Crystal; Symmetry; System; Functional; Remark; Result; experiment
Ba2 H2 S1; P-3m1, #164; at 3 GPa; DFT-PBEsol; -; calculated minimum vertical band gap 2.059 eV; -
S2 Se2 Te1 Zn5; I-4m2, #119; -; hybrid DFT (HSE06); doubtful; directionally averaged hole effective mass (harmonic mean) 0.372 mₑ; -
Co1 Hf1 Ni1 Si2; I-4m2, #119; -; LDA (VWN); -; "average DOS within approximately ±0.2 eV of the Fermi level 0.769 states/eV per atom; degree of spin polarisation around EF 0.18 %; largest atomic spin magnetic moment 0.207 μB"; -
Al1 B1 Ga3 Sb5; R3m, #160; -; DFT (r2SCAN); -; "density ρ 5.294 g/cm3; mean nearest-neighbor separation 2.544 angstrom; lattice parameter along the a axis 4.224 angstrom; c lattice constant 52.10 angstrom; average distance from the Sb site to the atoms in its nearest-neighbour shell 2.589 angstrom"; -
ZrMoN2; P-6; -; DFT-PBEsol; -; "second-order elastic constant C33 583.9 GPa; second-order elastic constant C44 156.8 GPa; polycrystalline Poisson's ratio ν (Hill average) 0.270; longitudinal sound velocity vl (polycrystalline) 7.910 km/s; S-wave velocity of the polycrystalline material 4.442 km/s; θD^el 652.2 K"; -
Au2 Cd2 Mg1 Y1; P-3m1, #164; -; LDA+SOC; -; average DOS within approximately ±0.2 eV of the Fermi level 0.482 states/eV per atom; -
Ge1 Mo1 Ti1; Pmm2, #25; -; DFT (r2SCAN); -; volume per atom 16 Å³/atom; -
orthorhombic BaSi2; -; -3% [010] uniaxial strain; DFT (r2SCAN); -; calculated minimum vertical band gap 1.140 eV; BaSi2 (Pnma): smallest direct gap 1.39 eV (film, 500 nm, 295 K, direct absorption edge from photocurrent spectrum)
Bi2 O7 Sr2; Imma, #74; under biaxial strain of +1% in the (010) plane; M08-SO; -; calculated band gap 4.0 eV; -
As3 Bi4 Hf4 Sb1; I4mm, #107; -; DFT-PBEsol; doubtful; average DOS within approximately ±0.4 eV of the Fermi level 0.263 states/eV per atom; -
W2NbAl; P42/mmc; -; PET-OMAD-S (machine-learned potential); -; lowest optical-branch frequency at the BZ center (negative for an imaginary mode) 105.5 cm^-1; -
Ba3 O9 Ti1 Zr2; P-3m1, #164; -; DFT (r2SCAN); -; calculated minimum vertical band gap 3.205 eV; -